Calculated properties

* Ho2(SO4)3 [No. 5]: r²SCAN+rVV10 ΔEf -2.26 eV per atom
* Zr4Mo3Tc5 [No. 187]: r2SCAN meta-GGA ΔEf -0.26 eV per atom
* Cu5Si3 [I4/mcm]: r2SCAN meta-GGA density ρ 6.49 g/cc, formation energy with respect to competing phases 252 meV/atom, E_coh per atom 4.00 eV per atom, electronic density of states at the Fermi level N(EF) 0.29 per eV per atom
* Fe6GaGe [No. 123]: r2SCAN meta-GGA bulk modulus 162 GPa
* Y5FeRh4H30 [No. 166]: DFT (PBEsol) ΔEf -0.43 eV per atom
* BeGeW2Te6 [No. 1]: r²SCAN+rVV10 average volume per atom 26.6 Å³ per atom
* La6Co5GeC5 [Pmmm]: r2SCAN meta-GGA net magnetic moment μ 0.00 μB per atom
* MnCoGe [No. 129]: r2SCAN meta-GGA net magnetic moment μ 0.00 μB per atom [measured: MnCoGe (Pnma): saturation moment per atom 1.387 μB (polycrystal, 5 K, SQUID magnetometry)]